Calculated properties

GaCuSr2 in R3m | MACE-MPA-0 (machine-learned potential) | modulus of rigidity (Hill average): 9.71 GPa | Young's modulus E in the Hill approximation: 24.86 GPa | C11: 39.74 GPa | C12: 13.17 GPa | C13: 10.54 GPa | C33: 25.77 GPa
V3C2Si in P63/mmc, on the lattice of Ti3C2Si | HSE06 | density of electronic states g(E) within roughly 0.4 eV on either side of the Fermi level: 0.599 states/eV per atom
Ca2PdAgP2 in P-6m2 | rVV10 | formation energy: -0.86 eV atom⁻¹
Ca2H2BrI in P4mm | PBEsol | wavenumber of the lowest-lying optical phonon at the Brillouin zone centre (negative if imaginary): 67.09 cm-1 | average ε_∞: 4.407 | polarization-averaged long-wavelength refractive index: 2.099 | signed birefringence (n_ε − n_ω): -0.043
AlSc2P in Cmcm | PBEsol | density of electronic states g(E) within roughly 0.2 eV on either side of the Fermi level: 0.394 states/eV per atom | modulus of rigidity (Hill average): 49.20 GPa | Young's modulus E in the Hill approximation: 123.6 GPa | Poisson's ratio ν_H in the Hill approximation: 0.257 | polycrystalline longitudinal elastic wave velocity v_l: 6.876 km/s | aggregate shear-wave velocity V_S: 3.934 km/s
CsAu in Fm-3m | RS-DDH | computed electronic band gap: 3.41 eV [expt.: CsAu (Pm-3m): optical gap 2.6 eV (optical absorption)]
InSeS in P21/c | r²SCAN | static relative permittivity: 12.0
Zr3AuZn2 in P4mm | PBEsol | bulk modulus B: 122 GPa